At the PW91 level, Pb2SnCd2Te5 in R3m, No. 160 shows a volume of 32.1 Å³/atom.
At the r²SCAN level, Mn2NiCu in R3m shows a volume of 10.7 Å³/atom.
According to GGA-PBEsol, CdSnMgO3 in Pmm2, No. 25 (at p = 12 GPa) has a volume of 11.9 Å³/atom.
At the LDA level, NaLi3S2 in Fd-3m, No. 227 shows a volume of 15.9 Å³/atom.
At the SevenNet-0 (machine-learned potential) level, MoCoNiSi6 in P3m1 shows a volume of 13.9 Å³/atom.
At the GGA-PBEsol level, Ca2BiNbO6 in P4/mmm, No. 123 shows a volume of 14.7 Å³/atom.
According to PET-OMat-S+D3(BJ) (machine-learned potential), HfZrS4 in C2/m, No. 12 (C2/m site ordering, fraction of unlike pairs = 67%) has a volume of 21.7 Å³/atom.
At the GFN1-xTB (tight binding) level, Si2GeSn in P3m1 (+1.5% uniaxial strain along [0001]) shows a volume of 25.1 Å³/atom.
At the GGA-PBEsol level, HfZrCN in R3m, No. 160 shows a volume of 12.1 Å³/atom.
At the GGA-PBE level, Mn5S8 in C2/m, No. 12 shows a volume of 17.4 Å³/atom.
According to MACE-MPA-0 (machine-learned potential), K3TaNb2O9 in Amm2, No. 38 (+3% (100) biaxial strain) has a volume of 14.1 Å³/atom.
At the SevenNet-l3i5 (machine-learned potential) level, Zn6GaAl3O12 in Cm shows a volume of 11.1 Å³/atom.
At the GGA-PBEsol level, Ba2NiMoSe6 in Fm-3m, No. 225 (at p = 1.5 GPa) shows a volume of 23.4 Å³/atom.
At the MACE-MPA-0 (machine-learned potential) level, TiVSi2 in Pmm2 shows a volume of 13.7 Å³/atom.
According to MACE-MPA-0 (machine-learned potential), FeMn2Ni in P4/mmm has a volume of 11.4 Å³/atom.
According to GFN1-xTB (tight binding), B8N7Sb in Fmm2, No. 42 has a volume of 10.2 Å³/atom.
According to r²SCAN, TiZrN2 in P4/mmm, No. 123 has a volume of 11.0 Å³/atom.
According to r²SCAN+rVV10, BN in Fmm2, No. 42 has a volume of 8.9 Å³/atom. Experiment gives BN (F-43m) a volume of 5.91 Å³/atom (diffraction).
According to LAK, CrTiCN in Cm (+3.6% uniaxial strain along [010]) has a volume of 9.9 Å³/atom.
According to PET-OMat-S (machine-learned potential), AuAgSn2 in P3m1, No. 156 has a volume of 24.0 Å³/atom.
According to rigid-ion Morse (force field), Mg2Zn3O5 in I-4m2, No. 119 has a volume of 11.8 Å³/atom.
At the PET-OMAD-S (machine-learned potential) level, CaGaAl2As in P3m1, No. 156 (uniaxial strain ε = -1% along [0001]) shows a volume of 21.2 Å³/atom.
At the EAM (force field) level, TiW in R-3m shows a volume of 17.6 Å³/atom.
According to rVV10, alpha-FeSi2 (uniaxial strain ε = +1.5% along [100]) has a volume of 12.8 Å³/atom. In the lab, unstrained FeSi2 (P4/mmm) shows a volume of 12.88 Å³/atom (diffraction).